Computed values

According to BLYP, HfZrO4 (space group I41/a) has a volume of 11.9 Å³ per atom. According to r²SCAN, MgZrNi2 (space group Amm2) (remark: doubtful) has a mean Fermi velocity of 3.198 10⁵ m/s. According to PBEsol, InAl3SbAs3 (space group Pm) has a volume of 25.6 Å³ per atom. At the HISS level, Na2Ga2O2SSe (space group Pm) (+2% biaxial strain in the (001) plane) shows a theoretical band gap of 4.05 eV. According to r²SCAN, Cu3Au-type Pt3Mg has a formation energy of -0.63 eV per atom. Experiment gives it a formation enthalpy of -178 kJ/mol (at 298 K, by solution calorimetry). According to PBEsol, Li2CuVS3Se (space group Cm) has a mean electronic relative permittivity of 4.474 and a long-wavelength refractive index (mean over directions) of 2.115. According to r²SCAN, Cu2ZnSiSe2Te2 (space group Fmm2) has a hole mass (harmonic mean over directions) of 0.237 m_e. At the r2SCAN+SOC level, Zr3HfTi2Ge2Si (space group Amm2) shows a formation energy of -0.83 eV per atom. At the r²SCAN level, Cu2Sb (space group Fm-3m) shows a volume of 18.2 Å³ per atom. Measurements on Cu2Sb (P4/nmm) find a volume of 16.28 Å³/atom (diffraction). At the N12 level, Al3N2P (space group I-4m2) shows a lowest optical phonon at the zone centre (negative if imaginary) of 163.6 cm⁻¹. At the PBEsol level, AuAgF6 (space group R-3) (remark: doubtful) shows a hole mass (harmonic mean over directions) of 0.450 m_e. At the HSEsol level, Ca2NiPd (space group Fm-3m) (using the Ca2PtPd cell parameters) shows a theoretical band gap of 0.00 eV.